DFT results

Crystal; Space group; Method; Atomic volume [Å³/atom]; expt.
lanthanum copper oxysulfide (LaCuOS); P4/nmm; PBEsol; 16.2; volume 17.00 Å³/atom (diffraction)